When Li4NBr (R-3m) is calculated with DFT (PBEsol), the V/N is 13.4 Å³/atom. When W5Mo4 (#139) is calculated with r2SCAN meta-GGA, the V/N is 15.8 Å³/atom. When Bi2O2Se (#139) (under 5 GPa pressure) is calculated with DFT (PBEsol), the V/N is 17.3 Å³/atom. When Bi2O2Se (I4/mmm) at ambient pressure is measured, the volume is 18.49 Å³/atom (diffraction). We ran r2SCAN meta-GGA on epsilon-FeSi-type NiSi (under uniaxial strain of -2.4% in the [111] direction) and found that its V/N is 11.0 Å³/atom. In experiments on unstrained NiSi (Pnma), the volume is 12.15 Å³/atom (diffraction). When Nb4Pt (#69) is calculated with r²SCAN+SOC, the V/N is 17.4 Å³/atom. We ran DFT (PBEsol) on Ti3ZnC2 (P63/mmc) and found that its V/N is 12.3 Å³/atom. We ran r²SCAN+rVV10 on TiSTe (#164) (-3% biaxial strain parallel to (0001)) and found that its V/N is 21.9 Å³/atom. We ran HISS on WTiSi3C5 (#156) (under uniaxial strain of -2.4% in the [11-20] direction) and found that its V/N is 11.1 Å³/atom. When Sn4Si3C (#156) is calculated with r2SCAN meta-GGA, the V/N is 24.4 Å³/atom. When MnRuNiAl (F-43m) (+0.75% uniaxial strain along [001]) is calculated with r²SCAN+rVV10, the V/N is 12.6 Å³/atom. We ran r2SCAN meta-GGA on AgSn2 (#166) and found that its V/N is 25.6 Å³/atom. We ran r2SCAN meta-GGA on CuGaAl (#216) and found that its V/N is 15.6 Å³/atom.